Calculations on cubic perovskite BaRuO3 (Pm-3m) with DFT-PBE yield a magnetic moment per atom of 0.42 Bohr magnetons per atom. Experimentally, it has a saturation moment per atom of 0.16 μB (3C cubic perovskite).
Calculations on Fe1 Na1 O2 (C2/m) (+2% biaxial strain in the (001) plane) with DFT-PBEsol yield a magnetic moment per atom of 0.00 Bohr magnetons per atom. As measured, unstrained Fe1 Na1 O2 (R-3m) has a saturation moment per atom of 1.25 μB (in a saturating field, pulsed-field magnetization to 25 T).